Simulation summary

## USn3 (Pm-3m)
CHGNet 0.3.0 (machine-learned potential) results
remark: not the ground state
volume per atom: 25.3 Å³/atom
expt.: volume = 24.38 Å³/atom (diffraction)

## Ru2CoSi (F-43m)
r2SCAN meta-GGA results
volume per atom: 12.9 Å³/atom

## W2MoCo2Si4 (P3m1, no. 156)
PET-OMat-S (machine-learned potential) results
volume per atom: 15.1 Å³/atom

## Ti3Ga4 (Immm, no. 71), -1% uniaxial strain along [100]
DFT (PBEsol) results
near-Fermi-level density of states (DOS, window half-width ≈ 0.2 eV): 0.515 states/eV per atom
strain energy: 0.851 meV atom⁻¹
uniaxial stress (+ tensile, − compressive): -1.229 GPa

## Pt3PdSe8 (P2/m, no. 10)
HSE06+D3(BJ) results
calculated bandgap energy: 0.29 eV

## InGaTe2 (P3m1)
HSE06+D3 results
calculated bandgap energy: 0.98 eV

## Ta2BSe2 (R-3m, no. 166)
LAK results
remark: doubtful: it includes the strain energy of another functional's geometry
E_form: -0.83 eV/atom

## Ba2Zn2Se3S (Pm, no. 6)
HSE06 hybrid DFT results
volume per atom: 34.7 Å³/atom